First-principles data

Li2TiN2 (P-3m1), +2.4% uniaxial strain along [1-100], other dimensions held by PET-MAD-S 1.6+D3(BJ) (machine-learned potential) => energy difference ΔE with respect to the unstrained lattice 5.431 meV/atom, applied uniaxial stress (σ > 0 for tension) 8.382 GPa
BiBr₃Cl₃CsHg (P1, no. 1) by r2SCAN+D4 => electron effective mass m* 1.09 mₑ
Ba₂GaNbO₆ (I4/mmm, no. 139), using the Sr₂GaNbO₆ cell parameters by DFT-PBEsol (remark: without LO-TO splitting) => maximum zone-center phonon frequency (no LO-TO splitting) 841 cm-1
TiZn₄Zr (F-43m, no. 216) by PET-OMat-S (machine-learned potential) => atomic volume 16.0 Å^3/atom
LaSTeTl (R3m, no. 160) by DFT-HSE06 => computed bandgap 2.11 eV
BCu₂GaS₄ (I-4, no. 82) by DFT-PBEsol (remark: without LO-TO splitting) => maximum zone-center phonon frequency (no LO-TO splitting) 611 cm-1
Cu3Au-type GeMn₃, uniaxial strain ε = +2.4% along [001] by WC => mean density of states in a window of roughly ±0.2 eV centred on E_F 1.143 states/eV per atom, average Fermi velocity 1.377 10⁵ m/s, DOS spin polarization near E_F -52.40 %, maximum spin magnetic moment on a single atom 2.349 μ_B [experiment: unstrained GeMn3 (Pm-3m): ordered moment = 0.87 μB (powder, for Mn, saturation magnetisation per Mn)]
Al₄GaSb₅ (I-4m2, no. 119) by DFT-r2SCAN => directional harmonic mean hole mass ⟨1/m_h*⟩⁻¹ 0.175 mₑ